aluminum nitride, +0.75% biaxial strain in the (0001) plane by PBEsol => volume 10.6 Å³/atom [observed: unstrained AlN (P63mc): volume = 10.43 Å³/atom (diffraction)]
ScPb₂NbO₆ (Pmm2, #25) by SevenNet-0 (machine-learned potential) => volume 14.7 Å³/atom
SnSi4C2Ge3 (Cm), +2% uniaxial strain along [001] by PBEsol => volume 17.4 Å³/atom
SnHf₃O₄H₆ (Fm3̄m, #225), at 12 GPa by SevenNet-0 (machine-learned potential) => volume 9.8 Å³/atom
Sr₂V₂Ir₄Ge₃ (Cmcm, #63) by PBE => volume 20.3 Å³/atom
platinum silicide (F4̄3m, #216), at 12 GPa by PBEsol => volume 18.0 Å³/atom [observed: PtSi (Pnma) at ambient pressure: volume = 14.79 Å³/atom (diffraction)]
SiGe (P3m1), +1.5% biaxial strain in the (11-20) plane by Tersoff (force field) => volume 21.7 Å³/atom
rocksalt silver chloride, +0.5% biaxial strain in the (001) plane by LDA => volume 19.3 Å³/atom [observed: unstrained AgCl (Fm-3m): volume = 21.33 Å³/atom (diffraction)]
InAl3O6 (Cm) by MACE-MPA-0 (machine-learned potential) => volume 10.9 Å³/atom
BiSb₃SeTe₅ (Cm, #8) by PBE+D3(BJ) => volume 30.5 Å³/atom
W₂MoSi₆ (C2/m, #12) by MACE-MPA-0 (machine-learned potential) => volume 13.5 Å³/atom
CuZnO₂ (P4̄m2, #115) by PBEsol => volume 11.5 Å³/atom
SnGe₇Si₂ (R3m, #160), -1% biaxial strain in the (0001) plane by PBE => volume 23.9 Å³/atom
HfTi₂V₂N₅ (R3m, #160), -0.8% biaxial strain in the (0001) plane by PBE => volume 9.6 Å³/atom
Ti2HfCN2 (C2/m) by PBEsol => volume 10.3 Å³/atom
PbSiC₂ (P4̄m2, #115) by PBE+D3 => volume 13.9 Å³/atom